Formula, Symmetry, System, Method, Remark, Result, experiment
HfZrTi₂Ge₄Si₄, "C2, no. 5", -2.4% uniaxial strain parallel to [100], CHGNet 0.3.0 (machine-learned potential), -, average volume per atom 16.4 Å³/atom, -
VGeSi, Fdd2, -, SevenNet-l3i5 (machine-learned potential), -, GH 76.97 GPa; Young's modulus (Voigt–Reuss–Hill average) 200.5 GPa; VRH Poisson's ratio 0.303; aggregate compressional wave velocity VP 6.683 km/s; transverse elastic wave velocity in the polycrystal 3.555 km/s; θD^el 493.3 K, -
Si₂GeO₆, "C222, no. 21", "[100] axis strained by +1.6%, remaining dimensions unchanged", HSE06@PBE, -, computed smallest direct gap 6.379 eV, -
α-MnS, Fm-3m, on the lattice of MgS, GGA-PBE, -, mean nearest-neighbor separation 2.611 Å; ⟨d⟩ from the Mn site to its 6 NNs 2.611 Å, -
IrPt3Ni4Si8, Pm, "+1.6% uniaxial strain along [100], other dimensions held", GGA-PBEsol, -, density of states within about 0.4 eV of the Fermi energy 0.279 states/eV per atom; energy relative to the unstrained structure 3.455 meV atom⁻¹; uniaxial stress σ (positive in tension) 5.107 GPa, -
LaScTa2O8, P2, -, SevenNet-l3i5+D3(BJ) (machine-learned potential), -, bulk modulus B 135 GPa, -
TaVSe₅, "Pm, no. 6", "ε_biax = +2% in the (001) plane, all other strains zero", PBE+D3(BJ), doubtful: the gap is so narrow that the bands may be inverted, conduction-band effective mass 1.82 m0, -
ordered Mg₀.₅Zn₀.₅Te, "R3m, no. 160", -, HSE06@PBE, -, computed VBM–CBM gap 2.19 eV, -
B1 YBi, -, -, RPBE, -, bulk modulus B 51 GPa, -
K₃Mo₂O₇I, "P6₃/mmc, no. 194", -, HSE03, -, computed VBM–CBM gap 3.63 eV, -
GaIn5P3As3, P3m1, -, PET-OMat-S (machine-learned potential), without LO-TO splitting, highest-frequency Γ mode without LO–TO splitting 313 cm⁻¹, -
Pt₂Pd₂Si₃Ge, "Pm, no. 6", -, GGA-PBE, -, density of states within about 0.2 eV of the Fermi energy 0.279 states/eV per atom, -
ordered Ge₁.₅Si₁.₅N₄, "R3, no. 146", -, GGA-PBE, -, average volume per atom 10.7 Å³/atom, -
Co, Fm-3m, -2.4% biaxial strain in the (001) plane, EAM (force field), -, energy relative to the unstrained structure 11.67 meV atom⁻¹; average in-plane stress (σxx + σyy)/2 (tensile > 0) -7.294 GPa, -
Ti₃Ta₂Pt₄Cu, "P4mm, no. 99", -, RPBE, doubtful: it includes the strain energy of another functional's geometry, formation energy -0.56 eV/atom, -
Bi2RuFeO6, R3, +2% biaxial strain in the (0001) plane, GGA-PBE, -, DOS(EF) 0.434 states/eV per atom; spin polarisation in the vicinity of the Fermi level -99.68 %; largest local magnetic moment (spin contribution) 3.813 Bohr magnetons, -
Pb₂TiTaO₆, "Fm-3m, no. 225", under 4 GPa pressure, GGA-PBEsol, -, unit cell dimension a 7.921 Å; ρ 9.878 g/cm3; mean nearest-neighbor separation 2.139 Å, -
ordered GeSe₀.₃₇₅Te₀.₆₂₅, "Cm, no. 8", -, r²SCAN, -, average volume per atom 26.3 Å³/atom, -
hcp Li, -, "ε_biax = +3.6% in the (11-20) plane, all other strains zero", GGA-PBEsol, -, mean nearest-neighbor separation 3.060 Å; min. Li–1NN distance 3.060 Å; longest Li bond length in the first coordination shell 3.162 Å, -
MnFeAs, "P-62m, no. 189", -1% (0001) biaxial strain, PET-OMat-S (machine-learned potential), -, average volume per atom 13.0 Å³/atom, unstrained MnFeAs (P-62m): volume 13.38 Å³/atom (diffraction)
La₂LuAlO₆, "R-3, no. 148", -0.75% (0001) biaxial strain, GGA-PBE, -, energy relative to the unstrained structure 1.597 meV atom⁻¹; average in-plane stress (σxx + σyy)/2 (tensile > 0) -2.434 GPa, -
WAsBr, -, 2D form, GGA-PBEsol, -, work function φ 4.44 eV, -
h-LuFeO₃, "P6₃cm, no. 185", -2.4% uniaxial strain parallel to [0001], CHGNet 0.3.0 (machine-learned potential), -, average volume per atom 12.2 Å³/atom, unstrained LuFeO3 (Pnma): volume 10.94 Å³/atom (diffraction)
Cu₂CdSn, "P-6m2, no. 187", +1.2% (11-20) biaxial strain, GGA-PBE, -, unit cell dimension a 4.220 Å; c 5.063 Å; ρ 7.743 g/cm3; mean nearest-neighbor separation 2.626 Å; min. Sn–1NN distance 2.727 Å; longest Sn bond length in the first coordination shell 2.728 Å, -
Ga₂Al₂PAs₃, "P-4m2, no. 115", +1% (001) biaxial strain, GFN1-xTB (tight binding), -, energy relative to the unstrained structure 1.223 meV atom⁻¹; average in-plane stress (σxx + σyy)/2 (tensile > 0) 0.831 GPa, -
TiSiN₂O, "Cc, no. 9", -1.2% (010) biaxial strain, GGA-PBEsol, -, average volume per atom 14.0 Å³/atom, -
W₃Sb₇, "Im-3m, no. 229", -, DFT-LDA, -, average volume per atom 21.5 Å³/atom, -
TaGe, "F-43m, no. 216", -, DFT-LDA, -, ρ 8.958 g/cm3; mean nearest-neighbor separation 2.481 Å; unit cell dimension a 5.729 Å; ⟨d⟩ from the Ta site to its 4 NNs 2.481 Å, -
HfTa₃, "P-6m2, no. 187", -, RPBE, -, computed VBM–CBM gap 0.00 eV, -
NiCu₄, "C2/m, no. 12", -3% (001) biaxial strain, LAK, -, computed VBM–CBM gap 0.00 eV, "unstrained Cu0.8Ni0.2 (alloy): band gap 0 eV (metallic, no gap)"
TiMoS2Se2, P3m1, "-1.5% uniaxial strain along [1-100], other dimensions held", PBE+D3(BJ), -, energy relative to the unstrained structure 2.416 meV atom⁻¹; uniaxial stress σ (positive in tension) -2.530 GPa, -
WNiAl₂, "Fm-3m, no. 225", in the NbNiAl₂ lattice, GGA-PBEsol, -, density of states within about 0.2 eV of the Fermi energy 0.878 states/eV per atom; average vF 3.460 10⁵ m/s; largest local magnetic moment (spin contribution) 0.000 Bohr magnetons, -